Computed values

ZrHfS2Se2 (space group P3m1, trigonal)
functional: r2SCAN
remark: doubtful: it includes the strain energy of another functional's geometry
formation energy: -1.68 eV atom⁻¹

Ag2Mg3Li3 (space group Amm2, orthorhombic)
functional: PBEsol
formation energy: -0.15 eV atom⁻¹

Ge2GaSbTe5 (space group Cm, monoclinic)
functional: PBEsol
remark: doubtful: this method may have relaxed the cell to another structure than the given one
formation energy: -0.08 eV atom⁻¹

NbCrS2Se2 (space group P3m1, trigonal)
functional: LDA
remark: doubtful: it includes the strain energy of another functional's geometry
formation energy: -0.82 eV atom⁻¹

Cu2SnS3 (space group Cm), Cm order
functional: LAK
remark: doubtful: it includes the strain energy of another functional's geometry
formation energy: -0.42 eV atom⁻¹
measured: Cu2SnS3 (Cc): formation enthalpy = -263.8 kJ/mol (powder, measured enthalpy of 2CuS + SnS reaction)

Al6NbTa (space group C2/m, monoclinic)
functional: MACE-MPA-0 (machine-learned potential)
formation energy: -0.39 eV atom⁻¹

Sn3GeO8 (space group P2, monoclinic)
functional: LAK
formation energy: -1.96 eV atom⁻¹

InMgB2C2 (space group Pmm2, orthorhombic)
functional: PET-OMat-S (machine-learned potential)
formation energy: 0.35 eV atom⁻¹

Al2GaIn3N6 (space group P3m1, trigonal)
functional: LDA
remark: doubtful: it includes the strain energy of another functional's geometry
formation energy: -0.67 eV atom⁻¹

Ni4AuCuSn2 (space group R-3m)
functional: PBE
formation energy: -0.12 eV atom⁻¹

Pb2Ba8AsP (space group Amm2, orthorhombic)
functional: MACE-MPA-0 (machine-learned potential)
formation energy: -0.58 eV atom⁻¹

Sn2ScKO6 (space group P4/mmm, tetragonal)
functional: LDA
remark: doubtful: it includes the strain energy of another functional's geometry
formation energy: -2.12 eV atom⁻¹